1. Se4Ti3 in P6_3/m, hexagonal, substitutional Re impurity at the Ti site (ReTi), 1/12 substitution: GFN1-xTB (tight binding) DOS near E_F (about ±0.4 eV) 2.595 states/eV per atom
2. Co4Mn2Ni8PdPt in I-42m, tetragonal: PET-OMat-S (machine-learned potential) polycrystalline transverse sound velocity 2.925 km/s, θ_D from elastic constants 427.8 K
3. VO in P4/nmm, (001) surface, 13.4 Å film: HSE06 net magnetic moment μ 0.81 μ_B/atom
4. LaNbO4 in I41/a, Ru substituting for Nb, 1 in 8: DD-RSH-CAM (remark: doubtful) calculated maximum bandgap in the neighbourhood of the Fermi energy 3.506 eV; vs experiment: LaNbO4 (C2/c): optical gap = 4.35 eV (from a fit that allows for excitons, at an unstated temperature, by diffuse reflectance, on a powder)
5. Ca2Co4Ge3P in P4mm, tetragonal: PBEsol+DMFT highest long-lived on-site d-electron moment in the paramagnetic (PM) phase 0.261 μB, largest instantaneous d-electron local moment 1.395 μB
6. F5KRb4 in Immm, orthorhombic, neutral F interstitial (F_i), calculated in a cell of 30 atoms: LDA calculated maximum bandgap in the neighbourhood of the Fermi energy 4.753 eV, calculated HOMO-LUMO energy gap ΔE_HL 0.698 eV
7. PtNi2Cu3 in P3m1, (11-20) surface, 3.9 Å film: PBEsol γ_surf 2.20 J m-2
8. Al5GaP6 in P-4m2, tetragonal, neutral P vacancy defect (VP) (site 2 of 3), calculated in a cell of 48 atoms: AM05 (remark: doubtful) M_tot per cell 1 μB
9. Br10NiY6 in P-1, triclinic, substitutional Te impurity at the Br site (TeBr) (site 4 of 5), 1/20 substitution: r²SCAN+rVV10 calculated HOMO-LUMO energy gap ΔE_HL 0.309 eV
10. HfV3C4 in R-3m: MACE-MPA-0 (machine-learned potential) (remark: without LO-TO splitting) highest optical phonon frequency at Γ 677 cm^-1
11. PdTa4 in Fmmm, orthorhombic, (010) surface plane, t_film = 9.0 Å: HISS work function Φ 4.74 eV
12. I6Mg2Sr, substitutional Cl impurity at the I site (ClI) (next to 2 Mg and 1 Sr) in a sheet, 1/18 substitution: SCAN conduction band minimum below the vacuum level 2.71 eV
13. triclinic BiO4Ta: SCAN (remark: doubtful: it includes the strain energy of another functional's geometry) E_f -2.40 eV/atom
14. Pt3Sn4 in C2/m, (110) surface, 8.0 Å film: HSE06 work function Φ 4.62 eV
15. Au3HgPt4Zr in Fmm2, orthorhombic: r2SCAN average volume per atom 17.1 Å^3/atom
16. Ca2Cu3O6Sr in C2/m, monoclinic: rev-vdW-DF2 DOS near E_F (about ±0.4 eV) 0.196 states/eV per atom
17. Heusler Au2HfIn, substitutional Zn impurity at the In site (ZnIn), 1/8 substitution: PBEsol DOS near E_F (about ±0.4 eV) 0.285 states/eV per atom
18. AuGaSe2 in Pna2_1, orthorhombic, (010) surface plane, t_film = 4.3 Å: HSE06 valence band maximum below the vacuum level 6.47 eV
19. AlMgSbTe in Cm, monoclinic: DD-RSH-CAM calculated energy gap 2.14 eV
20. PtS6SnZr in Cm, monoclinic: HSE06 calculated energy gap 1.96 eV
21. HfP2Sc2 in P4/mbm, tetragonal, (100) surface plane, t_film = 13.8 Å: r2SCAN γ_surf 1.98 J m-2
22. CCe3In in R-3m, rhombohedral, substitutional Ge impurity at the In site (GeIn), 1/7 substitution: PBEsol DOS near E_F (about ±0.4 eV) 2.916 states/eV per atom, spin polarization P close to the Fermi level 31.49 %, M_tot per cell 10.21 μB, max. atomic spin moment m_s 0.387 μB
23. Cd3S2Se4Zn3 in Pm, monoclinic, substitutional Br impurity at the S site (BrS) (next to 2 Cd and 2 Zn), 1/4 substitution: AM05 calculated maximum bandgap in the neighbourhood of the Fermi energy 0.574 eV, calculated HOMO-LUMO energy gap ΔE_HL 0.000 eV
24. Ca2RhPdN in P4/mmm, neutral Pd-on-Ca antisite, 40-atom cell, from the pure elements: optPBE-vdW (remark: doubtful: it includes the strain energy of another functional's geometry) defect formation enthalpy ΔH_f 2.42 eV